[GFN1-xTB (tight binding)] β-CSi, +1.6% uniaxial strain along [110]: volume = 11 Å3/atom; vs observed: unstrained CSi (F-43m): volume 10.35 Å³/atom (diffraction)
[PET-OMAD-S (machine-learned potential)] HfMoN in P3m1: B_0 = 229 GPa
[MACE-MPA-0 (machine-learned potential)] TaWVRu in F-43m: arithmetic mean of the Voigt and Reuss shear moduli = 94.99 GPa, E_Hill = 257.0 GPa, c11 = 426.7 GPa, c12 = 222.6 GPa, c44 = 90.55 GPa, Hill-averaged Poisson ratio = 0.353
[DFT (PBEsol)] B2 MgLa in Pm-3m, -1% uniaxial strain along [001]: ρ_calc = 4.548 g/cm3, mean NN distance = 3.383 angstrom, minimum first-shell coordination distance d_min of La = 3.383 angstrom, longest La–X distance (X = first-shell neighbor) = 3.383 angstrom, mean strain normal to the load axis = 0.397 %
[DFT (PBEsol)] C3Hf2Zr in P-3m1: (ρλ)_c = 28.32 10⁻¹⁶ Ω m²
[DFT (PBEsol)] Ga2N3Y in P3m1: ε_s = 13
[r2SCAN meta-GGA] Si2TaTi in P4/mmm, on the lattice of TiTaAl2: (ρλ)_c = 9.783 10⁻¹⁶ Ω m²
[LDA (VWN)] Al2AsInP2 in I-4m2: calculated E_g^dir = 1.601 eV